Task: estimate the PBEsol result for rhombohedral Fe6Si [R-3m] (at 2.5 GPa).
Answer: density of states within about 0.2 eV of the Fermi energy 0.877 states/eV per atom, DOS spin polarization near EF 41.48 %, highest spin magnetic moment among all atomic sites 2.245 μ_B, MAE (positive for easy axis) 0.036 meV atom⁻¹, uniaxial magnetocrystalline anisotropy constant Ku (positive for easy axis) 0.548 MJ/m³ and μ_orb of the most magnetic element 0.037 μ_B

Task: estimate the r2SCAN result for orthorhombic YCrO3 (yttrium orthochromite) [Pnma] (uniaxially strained by +1.6% along [100], zero transverse strain) (remark: not the ground state).
Answer: ⟨dNN⟩ 2.045 Å, shortest bond length from Y to its first coordination sphere 2.238 Å and longest Y bond length in the first coordination shell 2.654 Å

Q: What does MACE-MPA-0 (machine-learned potential) give for tetragonal Au2Pd9Mo [I4/mmm]?
A: The Voigt–Reuss–Hill shear modulus is 60.73 GPa, the Young's modulus (Voigt–Reuss–Hill average) is 162.1 GPa, the C11 is 255.4 GPa, the C12 is 89.97 GPa, the C13 is 142.6 GPa and the C33 is 212.6 GPa.

In experiments on HCl (Cmc21) at ambient pressure, the volume is 19.77 Å³/atom (diffraction).
Task: estimate the SevenNet-0+D3(BJ) (machine-learned potential) result for orthorhombic HCl (hydrogen chloride) [Pnma] (at 1.5 GPa).
Answer: volume per atom 16.2 A^3/atom